compound  space group  system  theory  remark  result  experiment
AlIn2Sb3  No. 156  uniaxial strain ε = -1% along [11-20]  PET-MAD-S 1.6 (machine-learned potential)  -  strain energy 0.614 meV per atom; uniaxial stress (tension positive) -0.596 GPa  -
MoN5Ti4  No. 166  -  PBEsol  -  unit cell dimension a 2.969 Å; unit cell dimension c 36.95 Å; volumetric mass density 6.313 g/cm³; mean nearest-neighbour (NN) spacing 2.102 Å; smallest first-neighbour distance of nitrogen 2.087 Å; maximum first-shell bond length around nitrogen 2.163 Å  -
CdHg4S5  No. 119  -  SevenNet-0+D3(BJ) (machine-learned potential)  without LO-TO splitting  top zone-centre optical mode 269 cm⁻¹  -
InN4ScY2  No. 160  -  LDA  -  volume 12.7 A^3/atom  -
Cr2F2O3Rb2  No. 8  -  PBE+U  -  volume 19.6 A^3/atom  -
B2HfTi  No. 26  -4.5% equibiaxial strain in (001)  LAK  -  density of electronic states g(E) within roughly 0.2 eV on either side of the Fermi level 0.393 states/eV per atom  -
zinc pyroarsenate  No. 12  +1.5% equibiaxial strain in (100)  PBE  -  maximum first-shell bond length around oxygen 1.747 Å; strain perpendicular to the (100) plane -1.652 %  -
Ag2Cu3NiSn2  No. 38  +2% equibiaxial strain in (001)  LDA  -  density of electronic states g(E) within roughly 0.2 eV on either side of the Fermi level 0.406 states/eV per atom  -
SnSi5C2Ge4  Cm  -  PET-MAD-S 1.6 (machine-learned potential)  -  lowest optical-branch frequency at the BZ center (negative for an imaginary mode) 89.38 cm⁻¹  -
Nb2Te  P-3m1  -  r2SCAN  -  calculated bandgap energy 0.00 eV  -
AlN2Sc  No. 123  +1.5% equibiaxial strain in (100)  PBE  doubtful  lowest optical-branch frequency at the BZ center (negative for an imaginary mode) -35.89 cm⁻¹; ⟨ε_∞⟩ 9.214; long-wavelength index of refraction (isotropic average) 3.035  -
AsN4ScY2  No. 25  -  PBE  -  volume 15.6 A^3/atom  -
AlAs2Ga2Sb  No. 156  uniaxial strain ε = -3% along [11-20]  PET-OMat-S+D3(BJ) (machine-learned potential)  without LO-TO splitting  top zone-centre optical mode 366 cm⁻¹  -
B2 CoAl  Pm-3m  at 3 GPa  PBE  -  volume 11.5 A^3/atom  -
Al2SSe  No. 160  -  LDA  -  volume 22.3 A^3/atom  -
GeS2Sn  No. 166  -  HSEsol  doubtful: the step to a band edge, which was taken from another method's bands, may not hold here  calculated bandgap energy 0.00 eV  -
GeSiN2O  Cm  -1.2% biaxial strain in the (001) plane  SCAN  -  strain energy 3.200 meV per atom; average of the two in-plane principal stresses (tension taken as positive) -3.584 GPa  -
Br4Tl2Zn  No. 4  -  PET-OMat-S (machine-learned potential)  -  arithmetic mean of the Voigt and Reuss shear moduli 3.38 GPa; E_VRH 8.85 GPa; Hill-averaged Poisson ratio 0.309; isotropic aggregate V_P 1.543 km s⁻¹; isotropic aggregate V_S 0.810 km s⁻¹; Θ_D (elastic) 81.25 K  -
palladium ditelluride  No. 164  uniaxial strain ε = -1% along [1-100]  MACE-MPA-0 (machine-learned potential)  -  strain energy 0.473 meV per atom; uniaxial stress (tension positive) -0.595 GPa  -
AuYTe2  R3m  -  PBE  without LO-TO splitting  top zone-centre optical mode 205 cm⁻¹  -
Cu2Ni6PdSn3  No. 164  under 6 GPa  WC  -  calculated bandgap energy 0.00 eV  -
CdO2Zn  No. 156  +0.75% equibiaxial strain in (0001)  PBEsol  -  volume 14.0 A^3/atom  -
lead zirconate titanate 50/50  No. 123  at 5 GPa, starting from the P4/mmm structure  PBEsol  -  calculated bandgap energy 2.22 eV  -
Ni4YZn8  No. 139  -  PBE  -  unit cell dimension a 8.559 Å; unit cell dimension c 5.048 Å  -
ReW4  No. 166  -  PBE  -  volume 15.8 A^3/atom  -
Ba3Mg2Sb10Zr3  No. 38  -  MS2  -  density of electronic states g(E) within roughly 0.4 eV on either side of the Fermi level 0.541 states/eV per atom  -
TiGeO4  Cmmm  -1% biaxial strain in the (100) plane  rigid-ion Morse (force field)  -  volume 9.8 A^3/atom  -
Al2AsP  No. 160  -  PET-MAD-S 1.6 (machine-learned potential)  -  volume 21.7 A^3/atom  -
In6PNAs4  Pmm2  +2.4% biaxial strain in the (001) plane  PBE  -  strain energy 6.831 meV per atom; average of the two in-plane principal stresses (tension taken as positive) 1.669 GPa  -
B2 LiMg  Pm-3m  -  PBEsol  -  unit cell dimension a 3.409 Å; volumetric mass density 1.309 g/cm³; mean nearest-neighbour (NN) spacing 2.952 Å  -
N3NbTiV  No. 156  -  SCAN  -  calculated bandgap energy 0.00 eV  -
indium monoiodide  No. 63  under 3 GPa  r2SCAN  -  unit cell dimension a 4.732 Å; unit-cell parameter b 12.31 Å; unit cell dimension c 4.555 Å; volumetric mass density 6.050 g/cm³; mean nearest-neighbour (NN) spacing 3.167 Å; smallest first-neighbour distance of iodine 3.167 Å  InI (Cmcm): a = 4.763, b = 12.781, c = 4.909 Å (diffraction, on the paper's own axes); InI (orthorhombic, Cmcm) at ambient pressure: density 5.31 g/cm³ (298 K)